First-principles data

With DFT (PBEsol), we obtain for Hf₂W [C2/m] (remark: without LO-TO splitting) an ω_max(Γ) of 173 cm⁻¹.
With vdW-DF2, we obtain for MgCdPbHgSe₄ [I4̄] (at 4.5 GPa) a V/N of 31 Å³ per atom.
Calculations on Mn₂AlB₂ MAB phase (+2.4% biaxial strain in the (001) plane) with HSE06 hybrid DFT yield a calculated energy band gap of 0.0 eV. When unstrained Mn2AlB2 (Cmmm) is measured, the band gap is 0 eV (metallic, no gap).
With DFT (PBEsol), we obtain for TiFe₂Ga [Fm3̄m] (remark: doubtful: the cell is unstable against strain in DFT) a Hill-averaged shear modulus GH of 111.0 GPa, an aggregate Young's modulus Y (VRH) of 283.5 GPa, an elastic stiffness c11 of 325.4 GPa, an elastic stiffness c12 of 154.1 GPa, an elastic stiffness c44 of 132.1 GPa and an isotropic Poisson ratio (VRH) of 0.276.
With mBJ, we obtain for HfZr3O8 [P-4m2] (remark: doubtful) an orientationally averaged effective hole mass (harmonic average) of 1.536 m_0.
With WC, we obtain for ordered In₀.₅Al₀.₅Se [I4̄2d] an orientationally averaged effective hole mass (harmonic average) of 0.467 m_0.
Calculations on MnFe4Co2Pd [I4/mmm] with r2SCAN meta-GGA yield an electronic density of states near the Fermi level (within about 0.2 eV) of 0.635 states/eV per atom, a spin polarization around the Fermi energy of -54.15 %, a Hill-averaged shear modulus GH of 75.74 GPa, an aggregate Young's modulus Y (VRH) of 196.8 GPa, an elastic stiffness c11 of 230.9 GPa and an elastic stiffness c12 of 129.8 GPa.
Calculations on VRhAu [I4mm] with vdW-DF-cx yield an electronic density of states near the Fermi level (within about 0.2 eV) of 0.933 states/eV per atom and an avg. Fermi velocity vF of 2.243 10⁵ m/s.
Calculations on cubic TiS₂ with SG4 yield a V/N of 18 Å³ per atom. Experimentally, TiS2 (C2/m) has a volume of 39.12 Å³/atom (diffraction).
With optB88-vdW, we obtain for HfZrVSe₆ [R3] an electronic density of states near the Fermi level (within about 0.2 eV) of 0.568 states/eV per atom, a spin polarization around the Fermi energy of 80.18 % and a largest atomic spin magnetic moment of 1.313 Bohr magnetons.
Calculations on ordered AlGeTe₀.₅Se₀.₅ [P2/m] with r²SCAN+rVV10 yield a V/N of 26 Å³ per atom.
With MACE-MPA-0 (machine-learned potential), we obtain for Pt₂Ge₃Se₅ [R3̄m] (at 6 GPa) a V/N of 20 Å³ per atom.
Calculations on C₆H₈N₈S₈ [C2/m] (at 3 GPa) with sX-LDA yield a calculated energy band gap of 0.0 eV.
With CHGNet 0.3.0 (machine-learned potential), we obtain for V₄ZnAlC₂ [P6̄m2] (+3% uniaxial strain along [1-100], other dimensions held) a strain energy per atom of 5.927 meV per atom and a uniaxial stress (+ tensile, − compressive) of 5.093 GPa.
Calculations on Ba2NiLi3Si2 [P3m1] with SG4 yield an electronic density of states near the Fermi level (within about 0.2 eV) of 0.452 states/eV per atom.
Calculations on C₁₀H₈Br₂F₂N₂Pd [P1̄] (at 0.5 GPa) with rVV10 yield a V/N of 12 Å³ per atom.
With HSE06 hybrid DFT, we obtain for In₄Al₂P₃Sb₂As [R3] (-0.75% biaxial strain in the (10-10) plane) a calculated Eg^dir of 0.510 eV, a strain energy per atom of 1.239 meV per atom and a mean biaxial stress (tension positive) of -0.948 GPa.
Calculations on MnIr3Ga4 [Im-3m] with DFT (PBEsol) (remark: not the ground state) yield a net magnetic moment μ of 0.1 Bohr magnetons per atom.
Calculations on Hf₂Ti₃CN₄ [I4mm] (-3% biaxial strain in the (110) plane) with DFT (PBEsol) yield a lattice strain perpendicular to the (110) planes of 1.250 %.
Calculations on Hf₂IrPtCu₂Al₂ [Pmmm] with r2SCAN meta-GGA yield an electronic density of states near the Fermi level (within about 0.4 eV) of 0.364 states/eV per atom and a total energy with respect to the P4̄m2-ordered phase of 110.8 meV per atom.
Calculations on HgZn₅S₅Se [P3m1] with DFT (PBEsol) yield a CBM effective mass of 0.13 m_0.
Calculations on Hg₂MgTe₃ [I4/mmm] with HSE06 hybrid DFT yield an electronic density of states near the Fermi level (within about 0.2 eV) of 0.286 states/eV per atom.
Calculations on TaNi₂Mo₈ [C2/m] with r2SCAN meta-GGA yield a V/N of 15 Å³ per atom.
Calculations on Au7Al [P-1] with PET-MAD-S 1.6 (machine-learned potential) (remark: doubtful) yield a V/N of 17 Å³ per atom.